| Crystal | Symmetry | System | Theory | Remark | Theoretical band-gap energy [eV] | measured |
|---|---|---|---|---|---|---|
| Ga3Y | Pm-3m, cubic | ε_biax = -3% in the (001) plane, all other strains zero | LDA | - | 0.00 | - |
| GePt3 | P63/mmc, hexagonal | fixed Ni3Ge cell | MS-PBEl | - | 0.00 | - |
| NbPtSe2Te2 | P-3m1, trigonal | - | rev-vdW-DF2 | - | 0.00 | - |
| Cl5MoORb2 | I4mm, tetragonal | - | PBEsol+DMFT | - | 0.95 | - |
| AlB3N4 | Imm2, orthorhombic | - | LDA | - | 2.26 | - |
| C34H16 | P21/c, monoclinic | -2.25% isotropic strain within the (001) plane | r2SCAN+rVV10 | - | 1.42 | - |
| Ag2Cu2InSc2Sn | P-4m2, tetragonal | - | r2SCAN+SOC | - | 0.00 | - |
| C2H8FN4O4P | Cc, monoclinic | under 3 GPa | rVV10 | - | 4.80 | - |
| GaO6Y3 | Cmc21, orthorhombic | ε_biax = +2% in the (001) plane, all other strains zero | GGA-PBEsol | - | 3.52 | unstrained GaO6Y3 (Cmc21): band gap 5.49 eV (powder, UV-visible absorption) |
| Cl | Cmce | at 1.5 GPa | GW (G0W0@HSE06) | - | 6.34 | - |
| GaMgPd6 | P4/mmm, tetragonal | - | PBEsol+DMFT | - | 0.00 | - |
| AgAl2Cu2Rh3 | Pmmm, orthorhombic | uniaxial strain ε = +1.6% along [010] | AM05 | - | 0.00 | - |
| BaHf2O6Sr | I-42m, tetragonal | - | WC | - | 3.92 | - |
| AlLiSe2 | I-42d, tetragonal | - | r²SCAN | - | 3.48 | AlLiSe2 (Pna21): band gap 3.6 eV (powder, optical band gap) |
| Ca2O8V3 | C2/m, monoclinic | -1.5% isotropic strain within the (001) plane | HISS | - | 3.66 | - |
| C2H8ClNOGe | P-1 | at 3 GPa | HSE06+D3 | - | 5.41 | - |
| BeCdPb2Te4 | P3m1, trigonal | - | HSE06 | - | 0.92 | - |
| Pb3Hg2S5 | I4/mmm | - | HSE06 | - | 0.67 | - |
| Cu3AuS2 | R32 | - | GW (G0W0@r2SCAN) | doubtful: the step to a band edge, which was taken from another method's bands, may not hold here | 1.43 | - |
| AlLaO6ScY | R3, rhombohedral | -0.8% isotropic strain within the (0001) plane | LDA | - | 4.65 | - |
| AlMn2S8V3 | R-3m, rhombohedral | - | HISS | - | 2.17 | - |
| PbPd5Sn | P4/mmm, tetragonal | - | MS1 | - | 0.00 | - |
| MgSc4Se8Zn | F-43m, cubic | - | GGA-PBEsol | - | 0.43 | - |
| CaCoF5 | C2/m, monoclinic | -3% isotropic strain within the (001) plane | LDA | - | 0.00 | - |
| Ag2PdZn2 | R-3m, rhombohedral | - | r2SCAN+SOC | - | 0.00 | - |
| C50H56F4N4S2 | P-1, triclinic | - | PBE0 | - | 1.34 | - |
| MgLa2SiSe6 | R-3 | - | sX-LDA | - | 0.86 | - |
| Ag4Cu5 | I4/mmm, tetragonal | - | GGA-PBEsol | - | 0.00 | - |
| AlNi12P3 | P4/mmm, tetragonal | -1.6% isotropic strain within the (100) plane | HSE06 | - | 0.00 | - |
| As4CdGe2Mg | C2, monoclinic | ordered C2 structure | r²SCAN | - | 0.66 | - |
| FeCo4Pd2Pt3 | Pmm2 | at 15 GPa | r²SCAN | - | 0.00 | - |
| Al2O6Te | P-31m, trigonal | - | HSE03 | - | 3.49 | - |